Calculated properties

According to r²SCAN, Rb2GeSi3O9 (P63/m) has an enthalpy of formation of -2.65 eV per atom.
At the r²SCAN level, Cs2PO3F (cesium monofluorophosphate) (Pnma) shows an RMS atomic displacement (O, a axis, 298 K) of 0.205 angstrom, a root mean square displacement (RMSD) of O along the crystallographic b axis at 298 K of 0.158 angstrom, an rms displacement of O along c at 298 K of 0.158 angstrom, an RMS atomic displacement (F, a axis, 298 K) of 0.125 angstrom, a root mean square displacement (RMSD) of F along the crystallographic b axis at 298 K of 0.267 angstrom and an rms displacement of F along c at 298 K of 0.204 angstrom.
According to r²SCAN, SrNiSi3 (I4mm) has a Sr-projected mean phonon frequency of 142 1/cm, a Ni-projected mean phonon frequency of 200 1/cm and a Si-projected mean phonon frequency of 253 1/cm.
At the r²SCAN level, CaRh2O4 (Pnma) shows an RMS atomic displacement (O, a axis, 298 K) of 0.076 angstrom, a root mean square displacement (RMSD) of O along the crystallographic b axis at 298 K of 0.062 angstrom and an rms displacement of O along c at 298 K of 0.067 angstrom.
At the r2SCAN + spin-orbit coupling level, positive charge carriers (holes) in CaBO2(OH) (P21/c) shows a Seebeck coefficient at 300 K and a carrier concentration of 1e+18 cm⁻³ of 726 μV/K, a Seebeck coefficient at 300 K and a carrier concentration of 1e+19 cm⁻³ of 528 μV/K, a Seebeck coefficient at 300 K and a carrier concentration of 1e+20 cm⁻³ of 331 μV/K and a Seebeck coefficient at 300 K and a carrier concentration of 1e+21 cm⁻³ of 149 μV/K.
According to HSE06 + spin-orbit coupling, positive charge carriers (holes) in Sr4SbNTe (Cmcm) has a Seebeck coefficient at 300 K and a carrier concentration of 1e+18 cm⁻³ of 425 μV/K, a Seebeck coefficient at 300 K and a carrier concentration of 1e+19 cm⁻³ of 239 μV/K, a Seebeck coefficient at 300 K and a carrier concentration of 1e+20 cm⁻³ of 97 μV/K and a Seebeck coefficient at 300 K and a carrier concentration of 1e+21 cm⁻³ of 36 μV/K.
At the r2SCAN+U level, monoclinic lithium iron silicate (P21/c) (at 300 K) shows a force from third-order IFCs as % of that from second-order IFCs at classical thermal displacements of 17, a 100 × τ_4ph⁻¹/τ_total⁻¹ for heat-carrying modes of 6 and a coherences' conductivity κ_C as a percentage of total lattice thermal conductivity of 5.
According to r2SCAN+rVV10, rock-salt rubidium bromide has a phonon free energy F_ph(50 K) of 11 meV atom⁻¹, a phonon free energy F_ph(100 K) of 1 meV atom⁻¹, a phonon free energy F_ph(200 K) of -36 meV atom⁻¹, a phonon free energy F_ph(298 K) of -85 meV atom⁻¹, a phonon free energy F_ph(600 K) of -279 meV atom⁻¹ and a phonon free energy F_ph(1000 K) of -598 meV atom⁻¹.
At the r2SCAN + spin-orbit coupling level, positive charge carriers (holes) in rhombohedral boron carbide shows a Seebeck coefficient at 600 K and a carrier concentration of 1e+18 cm⁻³ of 724 μV/K, a Seebeck coefficient at 600 K and a carrier concentration of 1e+19 cm⁻³ of 526 μV/K, a Seebeck coefficient at 600 K and a carrier concentration of 1e+20 cm⁻³ of 327 μV/K and a Seebeck coefficient at 600 K and a carrier concentration of 1e+21 cm⁻³ of 134 μV/K.
At the r²SCAN level, Ba2YCu5S6 (C2/m) (at 300 K) shows a lattice thermal conductivity of 1.3 W/mK, an isotopically pure lattice thermal conductivity of 1.3 W/mK, a lattice contribution to the thermal conductivity with 100 nm grains of 1.0 W/mK, a phonon thermal diffusivity D_ph of 0.68 mm²/s, a C_V of 1.93 MJ/(m³ K) and an anharmonic linewidth/frequency (heat-capacity-weighted, %) of 5.7.
According to r2SCAN + spin-orbit coupling, electron carriers in KBe2B3O7 (C2/c) has a Seebeck coefficient at 600 K and a carrier concentration of 1e+18 cm⁻³ of -514 μV/K, a Seebeck coefficient at 600 K and a carrier concentration of 1e+19 cm⁻³ of -317 μV/K and a Seebeck coefficient at 600 K and a carrier concentration of 1e+20 cm⁻³ of -139 μV/K.
According to r²SCAN, Gd4Zr3O12 (P1) has a single-axis rms displacement u_rms (Gd, 298 K) of 0.065 angstrom, a single-axis rms displacement u_rms (Zr, 298 K) of 0.063 angstrom and a single-axis rms displacement u_rms (O, 298 K) of 0.079 angstrom.
According to r2SCAN + spin-orbit coupling, positive charge carriers (holes) in Ba3SrSn2O6 (P-3m1) has a Seebeck coefficient at 900 K and a carrier concentration of 1e+18 cm⁻³ of 672 μV/K, a Seebeck coefficient at 900 K and a carrier concentration of 1e+19 cm⁻³ of 474 μV/K, a Seebeck coefficient at 900 K and a carrier concentration of 1e+20 cm⁻³ of 282 μV/K and a Seebeck coefficient at 900 K and a carrier concentration of 1e+21 cm⁻³ of 122 μV/K.
At the r²SCAN level, Gd3AlCrS7 (P1) (at 600 K) shows a frequency below which phonons contribute 50% of κ_L of 35 1/cm and a frequency below which phonons contribute 90% of κ_L of 76 1/cm.
At the r²SCAN level, CaZnTi2O6 (C2/c) shows an axial strain ε_a (%) at a volume strain of 1% of 0.33, an axial strain ε_b (%) at a volume strain of 1% of 0.42 and a relative change in cell parameter c (%) for a relative volume change of 1% of 0.24.
According to r²SCAN, Mg2InSbO6 (R3) has an enthalpy of formation of -2.25 eV per atom.
According to r2SCAN+U and HSE06, BaFe2F8 (C2) has a vibrational frequency with the highest IR intensity of 497 1/cm, a maximum IR mode intensity of 747 km/mol, a total intensity of the IR-active modes of 3686 km/mol and a highest polar LO phonon frequency of 612 1/cm.
According to r²SCAN, Y2S3 (yttrium sesquisulfide) (Pnma) has an atomic volume of 21.6 Å3/atom. Experimentally, Y2S3 (P21/m) has a volume of 23.57 Å³/atom (293 K, diffraction).
According to r²SCAN, Ge3Si13 (P1) (remark: signs depend on the cell's orientation) has an electro-optical coefficient r33 of 0.02 pm/V, an electro-optical coefficient r22 of 0.01 pm/V, an electro-optical coefficient r11 of -0.01 pm/V, an electro-optical coefficient r43 of 0.01 pm/V, an electro-optical coefficient r32 of 0.01 pm/V and an electro-optical coefficient r13 of 0.00 pm/V.
According to r²SCAN, ScInSeS (R3m) has a n_o of 3.137 and a refractive index for polarisation parallel to the c-axis of 3.232.
According to r²SCAN, CaAgF3 (Pnma) has a single-axis rms displacement u_rms (Ag, 298 K) of 0.146 angstrom, a single-axis rms displacement u_rms (Ca, 298 K) of 0.106 angstrom and a single-axis rms displacement u_rms (F, 298 K) of 0.165 angstrom.
At the HSE06 + spin-orbit coupling level, electron carriers in Cs2Te3 (Cmc21) shows a Seebeck coefficient at 600 K and a carrier concentration of 1e+18 cm⁻³ of -534 μV/K, a Seebeck coefficient at 600 K and a carrier concentration of 1e+19 cm⁻³ of -338 μV/K, a Seebeck coefficient at 600 K and a carrier concentration of 1e+20 cm⁻³ of -155 μV/K and a Seebeck coefficient at 600 K and a carrier concentration of 1e+21 cm⁻³ of -37 μV/K.
At the HSE06 + spin-orbit coupling level, electron carriers in Ba2YInO5 (Cmc21) shows a Seebeck coefficient at 300 K and a carrier concentration of 1e+18 cm⁻³ of -376 μV/K, a Seebeck coefficient at 300 K and a carrier concentration of 1e+19 cm⁻³ of -188 μV/K and a Seebeck coefficient at 300 K and a carrier concentration of 1e+20 cm⁻³ of -58 μV/K.
According to r²SCAN, BaSrHfSnO6 (F-43m) has an energy above the convex hull of 19 meV atom⁻¹, an E_coh of 6.11 eV per atom, a crystal density of 7.33 g cm⁻³ and an energy of formation including the spin-orbit interaction of -3.056 eV per atom.
According to r2SCAN + spin-orbit coupling, electrons in CsLaS2 (R-3m) has a Seebeck coefficient at 300 K and a carrier concentration of 1e+18 cm⁻³ of -535 μV/K, a Seebeck coefficient at 300 K and a carrier concentration of 1e+19 cm⁻³ of -338 μV/K, a Seebeck coefficient at 300 K and a carrier concentration of 1e+20 cm⁻³ of -156 μV/K and a Seebeck coefficient at 300 K and a carrier concentration of 1e+21 cm⁻³ of -42 μV/K.
At the r2SCAN+U+rVV10 level, CdI2-type VI2 (P-3m1) (at 600 K) shows a median free path of the heat carriers of 22 nm, a κ-weighted median phonon speed of 1.8 km/s and a median phonon lifetime (heat-carrying modes) of 9.9 ps.
At the r2SCAN+rVV10 level, Rb2Pt3S4 (Fmmm) (at 600 K) shows a frequency below which phonons contribute 50% of κ_L in 100 nm grains of 63 1/cm and a frequency below which phonons contribute 90% of κ_L in 100 nm grains of 161 1/cm.
At the HSE06 + spin-orbit coupling level, positive charge carriers (holes) in Mg2Al2Se5 (P-3m1) shows a Seebeck coefficient at 900 K and a carrier concentration of 1e+18 cm⁻³ of 657 μV/K, a Seebeck coefficient at 900 K and a carrier concentration of 1e+19 cm⁻³ of 460 μV/K, a Seebeck coefficient at 900 K and a carrier concentration of 1e+20 cm⁻³ of 275 μV/K and a Seebeck coefficient at 900 K and a carrier concentration of 1e+21 cm⁻³ of 136 μV/K.
According to r2SCAN + spin-orbit coupling, positive charge carriers (holes) in HoPtSb (F-43m) (remark: The undoped crystal's own electrons and holes change the coefficient by 10 μV/K or more up to 10¹⁹ per cm³ at 600 K and up to 10¹⁹ at 900 K, and the second set's often at heavier doping and lower temperature too. Those values hang on the gap, and on giving electrons and holes the same relaxation time. In the DFT code and without spin-orbit coupling, HSE06 gives these bands a gap of 0.74 eV) has a maximum S²σ/τ at 600 K for abs(S) ≥ 100 μV/K of 11 ×10¹⁰ W/(m K² s) and a maximum S²σ/τ at 900 K for abs(S) ≥ 100 μV/K of 22 ×10¹⁰ W/(m K² s).
At the r2SCAN+U level, NiCo(TeO3)2 (C2) (at 300 K) shows a lattice thermal conductivity of 2.7 W/mK, an isotopically pure lattice thermal conductivity of 2.7 W/mK, a lattice contribution to the thermal conductivity with 100 nm grains of 2.0 W/mK, a phonon thermal diffusivity D_ph of 1.2 mm²/s, a C_V of 2.27 MJ/(m³ K) and an anharmonic linewidth/frequency (heat-capacity-weighted, %) of 3.0.
At the HSE06 + spin-orbit coupling level, electron carriers in NbGa3 (I4/mmm) shows a Seebeck coefficient at 600 K and a carrier concentration of 1e+18 cm⁻³ of -1 μV/K, a Seebeck coefficient at 600 K and a carrier concentration of 1e+19 cm⁻³ of -1 μV/K, a Seebeck coefficient at 600 K and a carrier concentration of 1e+20 cm⁻³ of -3 μV/K and a Seebeck coefficient at 600 K and a carrier concentration of 1e+21 cm⁻³ of -3 μV/K.
According to r²SCAN, NiSi (Pmmn) has a ħω_p of 5.1 eV, an RMS Fermi speed of 0.67 ×10⁶ m/s, an electronic density of states N(E_F) for both spin directions of 0.25 per eV per atom, an electron–phonon coupling constant λ of 0.21, a transport electron-phonon coupling constant of 0.25 and a phonon energy at which the cumulative transport electron-phonon coupling reaches half its total of 21 meV. When NiSi (Pnma) is measured, the plasma energy is 3.8 eV (Drude fit to optical constants).